DFT results

Within vdW-DF-C09, Ag2H6SeSO10 (space group P1) is found to have a CBM effective mass of 0.60 m₀.
Na4SnO3 (space group Cc) ((100) plane strained biaxially by -0.8%) was studied in PBEsol+D3(BJ), where its CBM effective mass equals 1.48 m₀.
HfVN2F2 (space group Pm) (+2.25% shear, axes [100] and [010]) was studied in GGA-PBEsol (remark: doubtful), where its shearing stress equals -0.629 GPa.
Ir2Si (space group P6_3/mmc) was studied in GGA-PBEsol (remark: doubtful: it includes the strain energy of another functional's geometry), where its formation enthalpy equals -0.3 eV per atom.
Within GGA-PBE, ScGaN2 (space group R-3m) (on the lattice of ScInN2) is found to have a single-crystal elastic constant C11 of 239.6 GPa, a single-crystal elastic constant C12 of 57.87 GPa, a single-crystal elastic constant C13 of 2.86 GPa, a single-crystal elastic constant C33 of 278.3 GPa and a single-crystal elastic constant C44 of 13.92 GPa.
fcc calcium was studied in SevenNet-l3i5 (machine-learned potential), where its atomic volume equals 42 A^3/atom. Experimentally, Ca (Fm-3m) has a volume of 43.63 Å³/atom (299 K, diffraction).
Li2TaNbO6 (space group R3) ((0001) plane strained biaxially by +1%) was studied in SevenNet-l3i5+D3(BJ) (machine-learned potential), where its strain energy Es equals 1.378 meV/atom and its avg. in-plane stress (+ = tension) equals 2.052 GPa.
Within r²SCAN+rVV10, GeSSe (space group P3m1) is found to have a CBM effective mass of 0.38 m₀.